ZnSe (space group P6$_{3}$mc, No. 186), -0.8% uniaxial strain along [11-20] | PBEsol (remark: doubtful) | mean electronic relative permittivity 7.402 | long-wavelength refractive index (mean over directions) 2.721; vs observed: unstrained ZnSe (F-43m): electronic permittivity = 5.7, refractive index = 2.61 (at 600 nm)
Sc$_{2}$Y$_{2}$GaN$_{5}$ (space group R$\bar{3}$m, No. 166) | PBEsol (remark: doubtful) | mean electronic relative permittivity 11.40 | long-wavelength refractive index (mean over directions) 3.377
AgCdSbS$_{4}$ (space group I$\bar{4}$, No. 82) | EV93 | mean electronic relative permittivity 5.448 | long-wavelength refractive index (mean over directions) 2.334
InGaCdO4 (space group R3m), on the lattice of InGaZnO4 | PBEsol (remark: doubtful) | mean electronic relative permittivity 4.729 | long-wavelength refractive index (mean over directions) 2.175
wurtzite CdS (space group P6$_{3}$mc, No. 186), +1% biaxial strain in the (10-10) plane | PBEsol (remark: doubtful) | mean electronic relative permittivity 6.319 | long-wavelength refractive index (mean over directions) 2.514; vs observed: unstrained CdS (P63mc): refractive index = 2.44 (single crystal, at 633 nm, light polarisation listed as parallel, [100] acoustic wave); unstrained CdS (wurtzite, P63mc): electronic permittivity = 5.32 (298 K)
GaAlTe$_{3}$ (space group Cmc2$_{1}$, No. 36) | AK13 | mean electronic relative permittivity 8.386 | long-wavelength refractive index (mean over directions) 2.896
GaAlBP$_{3}$ (space group Cm, No. 8) | AK13 | mean electronic relative permittivity 8.136 | long-wavelength refractive index (mean over directions) 2.852
LiTlO (space group C2/m) | r2SCAN (remark: doubtful) | mean electronic relative permittivity 6.477 | long-wavelength refractive index (mean over directions) 2.545
GaAlBAs$_{3}$ (space group Cm, No. 8) | AK13 | mean electronic relative permittivity 9.485 | long-wavelength refractive index (mean over directions) 3.080
CsMg$_{3}$CdAs$_{3}$ (space group Pmm2, No. 25) | PBEsol (remark: doubtful) | mean electronic relative permittivity 8.810 | long-wavelength refractive index (mean over directions) 2.968
Rb$_{2}$ZnSnTe$_{4}$ (space group I$\bar{4}$2m, No. 121) | AK13 | mean electronic relative permittivity 5.910 | long-wavelength refractive index (mean over directions) 2.431
Sr2GeS3 (space group C2/c) | PBEsol | mean electronic relative permittivity 6.773 | long-wavelength refractive index (mean over directions) 2.603
KIrTe$_{2}$ (space group P$\bar{3}$m1, No. 164) | PBEsol (remark: doubtful) | mean electronic relative permittivity 12.72 | long-wavelength refractive index (mean over directions) 3.566
NaBeAs (space group P6$_{3}$/mmc, No. 194), +2% biaxial strain in the (10-10) plane | PBEsol (remark: doubtful) | mean electronic relative permittivity 8.319 | long-wavelength refractive index (mean over directions) 2.884
Ga2PAs (space group Cm), +2% biaxial strain in the (010) plane | PBEsol (remark: doubtful) | mean electronic relative permittivity 12.64 | long-wavelength refractive index (mean over directions) 3.556
cubic cesium hexaiodotitanate | r²SCAN+D3(BJ)-ATM (remark: doubtful) | mean electronic relative permittivity 4.912 | long-wavelength refractive index (mean over directions) 2.216
CaC$_{2}$ (space group I4/mmm, No. 139) | PBEsol | mean electronic relative permittivity 4.184 | long-wavelength refractive index (mean over directions) 2.046; vs observed: refractive index = 1.75 (tetragonal, at 589 nm, 298 K)
Li$_{2}$BaSnO$_{4}$ (space group I$\bar{4}$2m, No. 121) | HLE16 | mean electronic relative permittivity 3.097 | long-wavelength refractive index (mean over directions) 1.760 | birefringence (extraordinary less ordinary index) 0.028
Pb$_{2}$ScBiO$_{6}$ (space group Fm$\bar{3}$m, No. 225) | AK13 | mean electronic relative permittivity 5.774 | long-wavelength refractive index (mean over directions) 2.403 | birefringence (extraordinary less ordinary index) 0.000
InAl3P4 (space group Amm2), +2% biaxial strain in the (100) plane | PBEsol (remark: doubtful) | mean electronic relative permittivity 9.026 | long-wavelength refractive index (mean over directions) 3.004
Al$_{2}$LiAgO$_{4}$ (space group P$\bar{6}$m2, No. 187) | AK13 | mean electronic relative permittivity 3.667 | long-wavelength refractive index (mean over directions) 1.915 | birefringence (extraordinary less ordinary index) -0.176
TiPdPb (space group F$\bar{4}$3m, No. 216) | PBEsol (remark: doubtful) | mean electronic relative permittivity 26.39 | long-wavelength refractive index (mean over directions) 5.137
cubic perovskite BaZrO$_{3}$, -3% biaxial strain in the (110) plane, other dimensions held | LDA | mean electronic relative permittivity 4.932 | long-wavelength refractive index (mean over directions) 2.221; vs observed: unstrained BaZrO3 (Pm-3m): electronic permittivity = 4
NaNCO (space group R3m), +2.4% biaxial strain in the (0001) plane | LDA | mean electronic relative permittivity 2.200 | long-wavelength refractive index (mean over directions) 1.483 | birefringence (extraordinary less ordinary index) 0.265; vs observed: unstrained NaNCO (R3m): refractive index = 1.39 (powder, at 589 nm, in the basal plane, grain immersion)
Ca$_{2}$Al$_{2}$Te$_{5}$ (space group P$\bar{3}$m1, No. 164) | HLE16 (remark: doubtful) | mean electronic relative permittivity 5.589 | long-wavelength refractive index (mean over directions) 2.364
CaGe$_{2}$S$_{3}$ (space group I4/mmm, No. 139) | PBEsol (remark: doubtful) | mean electronic relative permittivity 20.46 | long-wavelength refractive index (mean over directions) 4.523
Ba$_{3}$SnS$_{4}$ (space group Pmm2, No. 25) | PBEsol (remark: doubtful) | mean electronic relative permittivity 7.157 | long-wavelength refractive index (mean over directions) 2.675
BaTiSe$_{3}$ (space group P3m1, No. 156), +4.5% shear strain between [0001] and [11-20] | PBEsol (remark: doubtful) | mean electronic relative permittivity 15.82 | long-wavelength refractive index (mean over directions) 3.978; vs observed: unstrained BaTiSe3 (P31c): refractive index = 3.2 (in the basal plane, polarised FTIR with ellipsometry)
Bi$_{2}$InSe$_{4}$Cl (space group C2/m, No. 12) | PBEsol (remark: doubtful) | mean electronic relative permittivity 13.98 | long-wavelength refractive index (mean over directions) 3.739
Li$_{9}$NTe$_{3}$ (space group Pm$\bar{3}$m, No. 221) | HLE16 | mean electronic relative permittivity 4.657 | onset of strong absorption (10 per μm) 4.279 eV | reflectance at 589 nm 15.45 % | refractive index at 589 nm 2.295 | extinction coefficient at 589 nm 0.000 | refractive index at 193 nm 2.232
LiGeBiS$_{3}$ (space group P3m1, No. 156) | PBEsol (remark: doubtful) | mean electronic relative permittivity 13.62 | long-wavelength refractive index (mean over directions) 3.690
YTa$_{3}$O$_{9}$ (space group Pnma, No. 62), on the lattice of LaTa3O9 | r2SCAN | mean electronic relative permittivity 5.074 | long-wavelength refractive index (mean over directions) 2.252